InGaAlAs$_3$ (indium gallium aluminum arsenide) (P3m1, trigonal)
functional: PBEsol
E$_{form}$: -0.29 eV per atom

ordered Ga$_{0.5}$Al$_{0.5}$P (Cm, monoclinic)
functional: PBEsol+D3
harmonic mean of the directional hole effective masses: 0.342 mₑ

ZnSnO2 (P4mm)
functional: LDA
lowest ω$_{opt}$(Γ) (< 0 if imaginary): 153.9 cm⁻¹

ordered In$_{0.2}$Ga$_{0.8}$As (R3m, rhombohedral)
functional: PET-OMat-S (machine-learned potential)
bulk modulus B: 56 GPa

delta′-Al$_3$Li, applied [001]–[110] shear of +4.5%
functional: PBE
remark: without LO-TO splitting
ω$_{max}$(Γ): 389 cm⁻¹

AgCu$_3$O$_2$ (silver copper oxide) (R$\bar{3}$m, rhombohedral)
functional: MACE-MPA-0 (machine-learned potential)
cell volume per atom: 14.5 A^3/atom

GaSc$_5$N$_6$ (gallium scandium nitride) (Amm2, orthorhombic)
functional: PET-MAD-S 1.6 (machine-learned potential)
E$_{form}$: -1.80 eV per atom

rock-salt germanium monosulfide
functional: LDA
cell volume per atom: 18.5 A^3/atom
expt.: GeS (Pnma): volume 20.54 Å³/atom (diffraction)

NaO$_3$Cl (P2$_1$/m, monoclinic)
functional: PBE
remark: doubtful
harmonic mean of the directional hole effective masses: 2.880 mₑ

ZrMn$_2$GeO$_6$ (R3, rhombohedral)
functional: PBEsol
cell volume per atom: 10.9 A^3/atom

ScPb$_2$TaO$_6$ (scandium lead tantalum oxide) (C2/m, monoclinic)
functional: r²SCAN
mass density: 9.110 g/cm3
mean distance to the closest neighbouring atom: 2.129 Å
unit-cell edge length a: 9.911 Å
length of lattice vector b: 5.746 Å
unit-cell parameter c: 5.787 Å
conventional-cell β: 125.5 degrees

SrGeN2 (P4/nmm)
functional: revTPSS
cell volume per atom: 14.0 A^3/atom

ordered PdGe$_{0.25}$Si$_{0.75}$ (P2$_1$, monoclinic)
functional: WC
remark: doubtful: it includes the strain energy of another functional's geometry
E$_{form}$: -0.56 eV per atom

intermetallic MnCo$_2$Au (Pmm2, orthorhombic)
functional: PBE
magnetic moment per atom: 1.74 μB/atom

Ge$_2$Al$_2$Te$_5$ (P$\bar{3}$m1, trigonal)
functional: PBE
remark: doubtful
D(E) averaged from about 0.2 eV below to about 0.2 eV above E$_F$: 0.151 states/eV per atom

Ba2ScTaO6 (Pmm2)
functional: PBE
E$_{form}$: -3.11 eV per atom